Calculations on the (010) surface of LuTaO4 [Pc] (10.2 Å film) with DFT (PBE) yield a surface energy of 0.65 J m⁻².
Calculations on a $\mathrm{Ti_{Mn}}$ center in Ni$_6$FeMn [Fm$\bar{3}$m, #225] (1 in 4) with DFT (PBEsol) yield a D(E) averaged from about 0.4 eV below to about 0.4 eV above E$_F$ of 0.868 states/eV per atom, a spin polarization near the Fermi level of -23.77 %, a net spin magnetic moment per cell of 32.47 Bohr magnetons and a largest atomic spin magnetic moment of 3.150 Bohr magnetons.
With DFT (PBE), we obtain for a $\mathrm{Mg_{i}}^{0}$ center in ordered MgS$_{0.5}$Se$_{0.5}$ [I$\bar{4}$m2, #119] (32-atom cell) (remark: doubtful) a net spin magnetic moment per cell of 0.444 Bohr magnetons and a largest atomic spin magnetic moment of 0.005 Bohr magnetons.
Calculations on an InZnScO$_4$(11$\bar{2}$0) slab [R3m, #160] (5.2 Å film) with DFT (PBE) yield an average distance from each atom to its closest neighbor of 1.979 Å, an extent of the slab's atomic coordinates along the surface normal of 3.565 Å and a min. internuclear distance of 1.890 Å.
Calculations on a $\mathrm{Sn_{Ga}}$ center (site 3 of 3) in ordered In$_{0.25}$Ga$_{0.75}$Se [P3m1, #156] (8.33% Sn) with PBE+D3(BJ) yield a length of lattice vector a of 3.862 Å, a c-axis lattice parameter of 16.13 Å, a mean dopant-site bond length (CN = 4) of 2.682 Å and a relative change in volume per atom of 1.308 %.
With PBE+D3, we obtain for a $\mathrm{Va_{N}}^{0}$ center (next to 1 Ge, 1 Si and 2 Sn) in ordered Sn$_{1.5}$Ge$_{0.5}$SiN$_4$ [Imm2, #44] (28-atom cell, from the pure elements) (remark: doubtful: it includes the strain energy of another functional's geometry) a formation enthalpy of 1.71 eV.
Calculations on a 2D slab of Sn$_2$AsPCl$_2$ [Pm, #6] (1 layer) with HSE06+D3(BJ)-ATM (remark: doubtful) yield an IP of 6.25 eV.
Calculations on a 2D slab of ordered GeS$_{0.5}$Se$_{0.5}$ [P2$_1$/m, #11] (2 layers) with vdW-DF-cx yield an E$_{vac}$ − E$_{CBM}$ of 3.66 eV.
With PBE+D3(BJ), we obtain for InAl4P3As2 [R3m] an average electron effective mass of 0.35 mₑ.
Calculations on a $\mathrm{Sc_{Hf}}$ center (site 2 of 2) in ordered Hf$_{0.8}$Ti$_{0.2}$C [C2/m, #12] (1 in 12) with r2SCAN meta-GGA yield a D(E) averaged from about 0.4 eV below to about 0.4 eV above E$_F$ of 0.155 states/eV per atom.
Calculations on the (11-20) surface of CoCu [P-6m2] (7.4 Å film) with DFT (PBE) yield a D(E) averaged from about 0.2 eV below to about 0.2 eV above E$_F$ of 1.019 states/eV per atom and a largest atomic spin magnetic moment of 1.795 Bohr magnetons.
Calculations on a $\mathrm{As_{Si}}$ center (site 4 of 4) in IrNi$_3$Si$_4$ [Pm, #6] (1 in 16) with DFT (PBEsol) yield a ΔE$_{sub}$ of 0.78 eV.
Calculations on a PdTiSi$_2$(100) slab [Pmn2$_1$, #31] (3.9 Å film) with DFT (PBE) yield a D(E) averaged from about 0.2 eV below to about 0.2 eV above E$_F$ of 0.819 states/eV per atom.
Calculations on a B32 sodium thallide(001) slab (5.8 Å film) with DFT (PBE) yield a calculated band gap of 0.00 eV.
Calculations on BaTiNi2Sb2 [R3m] with DFT (PBE) (remark: doubtful: it includes the strain energy of another functional's geometry) yield an enthalpy of formation of -0.50 eV atom⁻¹.
With PBE+D3(BJ), we obtain for a 2D slab of ordered In$_{0.5}$Ga$_{0.5}$Se$_{0.75}$Te$_{0.25}$ [Pm, #6] (2 layers) an average distance from each atom to its closest neighbor of 2.547 Å, a height difference Δz between the highest and lowest atoms of 13.65 Å and a mean interlayer spacing ⟨d⟩ of 8.311 Å.
Calculations on Cl substituting for Se (site 2 of 2) in Zn2SSe [P3m1] (1 in 8) with DFT (PBEsol) yield a calculated maximum bandgap in the neighbourhood of the Fermi energy of 1.387 eV and a calculated ε(lowest unoccupied) − ε(highest occupied) of 0.000 eV.
Calculations on 3C-SiC [F-43m] with r2SCAN+D4 (remark: doubtful: it includes the strain energy of another functional's geometry) yield an enthalpy of formation of -0.38 eV atom⁻¹. As measured, it has a formation enthalpy of -73.1 kJ/mol (give or take 0.033, at 298 K).
Calculations on hexagonal FeTe [P63/mmc] with HSE06 hybrid DFT yield a total magnetic moment per atom of 1.28 Bohr magnetons per atom.
With revPBE, we obtain for ZnCd$_2$Mg$_3$O$_6$ [C2/m, #12] an enthalpy of formation of -1.78 eV atom⁻¹.
With DFT-LDA, we obtain for a $\mathrm{Va_{Sc}}^{0}$ center in ordered Sc$_{0.5}$In$_{0.5}$N [R$\bar{3}$m, #166] (28-atom cell, from the pure elements) (remark: doubtful: it includes the strain energy of another functional's geometry) a formation enthalpy of 9.36 eV.
With HSE06 hybrid DFT, we obtain for a $\mathrm{Va_{In}}^{0}$ center in GaIn$_2$As$_3$ [Cm, #8] (30-atom cell) (remark: doubtful: the step to a band edge, which was taken from another method's bands, may not hold here) a calculated ε(lowest unoccupied) − ε(highest occupied) of 0.000 eV.
With DFT (PBE), we obtain for Hf substituting for Y in YAuCu4 [F-43m] (1 in 4) a ΔE$_{sub}$ of 0.49 eV.
With rev-vdW-DF2, we obtain for a sheet of GeSb2Se4 [R3m] (1 layer) (remark: doubtful) an E$_{vac}$ − E$_{CBM}$ of 4.97 eV.